Simulation summary

compound	space group	functional	result	lab value
Sc₂SnSe₄	C2/m	optB88-vdW	calculated minimum vertical band gap 0.970 eV	-
B₂PSb	R3m	r2SCAN50	calculated minimum vertical band gap 4.398 eV	-
Ba₂ZnSeO₆	Fm3̄m	HSE06 hybrid DFT	calculated minimum vertical band gap 1.461 eV; modulus of rigidity (Hill average) 51.28 GPa; E_Hill 136.3 GPa; elastic constant C11 156.6 GPa; elastic constant C12 121.5 GPa; elastic constant C44 101.2 GPa	-
Rb₂AuF	R3̄m	r2SCAN-L	calculated minimum vertical band gap 2.828 eV	-
BaPtAs2O8	C2/m	HSE06 hybrid DFT	calculated minimum vertical band gap 3.522 eV	-
MgAl2S4	R-3m	HSE06+D3(BJ)	calculated minimum vertical band gap 3.141 eV	MgAl2S4 (Pnma): optical gap 4.33 eV (at 13 K, by optical absorption, on a single crystal)
BaAg₂SiSe₂Te₂	C2	rev-vdW-DF2	calculated minimum vertical band gap 0.527 eV	-
Sr₂CaSe₃	P3̄m1	OFR2	calculated minimum vertical band gap 2.962 eV	-